DFT results

At the DFT-HSE06 level, a neutral Ti-site vacancy (V(Ti)) in TiPtAl [P6_3/mmc, no. 194] (36-atom host supercell) shows a density of states within about 0.4 eV of the Fermi level of 0.505 states/eV per atom.

According to DFT-r2SCAN, substitutional O on the N site (O(N)) in ZrNbCN [P3m1, no. 156] (O doping level: 11.1%) has a density of states within about 0.4 eV of the Fermi level of 0.250 states/eV per atom.

According to DFT-HSE06, CaAuIn2 (110) [Cmcm, no. 63] (film 8.4 angstroms in thickness) has a computed band gap of 0.0 eV. Measurements on bulk CaAuIn2 (Cmcm) find a band gap of 0 eV (metallic, no gap).

At the DFT-HSE06 level, Ag7Cu2 (010) [P-1, no. 2] (film 9.6 angstroms in thickness) (remark: doubtful) shows a work function of 4.0 eV.

According to DFT-r2SCAN, substitutional I on the Te site (I(Te)) in KBiSTe [R3m, no. 160] (substituted fraction x = 1/7) has a lattice constant a of 4.416 Å, a lattice constant c of 23.23 Å, a mean distance from the doped site to its 3 nearest neighbours of 3.458 Å and a change in volume per atom of 2.234 %.

According to DFT-r2SCAN, a neutral Pt-site vacancy (V(Pt)) (site 3 of 4) in ZrTi2Pt9 [P4/mmm, no. 123] (24-atom host supercell) has a mean outward shift of the defect site's first shell of neighbours of -0.036 Å and a largest shift of a host atom of 0.061 Å.

According to MGGAC, substitutional Pd on the Ag site (Pd(Ag)) (next to 10 Ag and 2 As) in Ag8As [I4/mmm, no. 139] (substituted fraction x = 1/24) has a density of states within about 0.4 eV of the Fermi level of 0.297 states/eV per atom.

According to DFT-PBEsol, neutral Al on the Nb site (Al(Nb)) in TiAlNb2C4 [P-1, no. 2] (32-atom host supercell) has a density of states within about 0.4 eV of the Fermi level of 0.211 states/eV per atom.

According to r2SCAN+SOC, the (110) surface of Ti2WAl [Fm-3m] (11.1 Å film) has a density of states within about 0.2 eV of the Fermi level of 0.888 states/eV per atom.

According to r2SCAN+rVV10, TiCo2Al2 (100) [I4mm, no. 107] (film 11.2 angstroms in thickness) has a work function of 3.9 eV.

At the DFT-r2SCAN level, substitutional Ge on the B site (Ge(B)) in Ca3BPO3 [P6_3/mmc, no. 194] (substituted fraction x = 1/6) shows a net spin moment of the cell of 1 μB and a largest spin moment on one atom of 0.120 μB.

At the r2SCAN+SOC level, a neutral Mo-site vacancy (V(Mo)) (site 2 of 3) in Ta2Mo3CrC6 [P3m1, no. 156] (48-atom host supercell) shows a density of states within about 0.4 eV of the Fermi level of 0.447 states/eV per atom.

According to DFT-HSE06, Re substituting for Al in MnAl [Pm-3m] (1 in 16) has a density of states within about 0.4 eV of the Fermi level of 0.343 states/eV per atom, a spin polarisation near the Fermi level of -22.28 % and a largest spin moment on one atom of 3.927 μB.

At the BEEF-vdW level, a neutral N-site vacancy (V(N)) (site 2 of 2) in Zr5C2N3 [I4/mmm, no. 139] (50-atom simulation cell, with respect to the elemental phases) (remark: doubtful: it includes the strain energy of another functional's geometry) shows a formation energy of 3.0 eV.

At the DFT-HSE06 level, CdGa2SnO6 [C2/c, no. 15] shows a computed band gap of 3.3 eV.

At the DFT-HSE06 level, Cs2ReFBr5 (100) [I4mm, no. 107] (film 11.2 angstroms in thickness) (remark: not the ground state) shows a surface energy of 0.1 J/m2.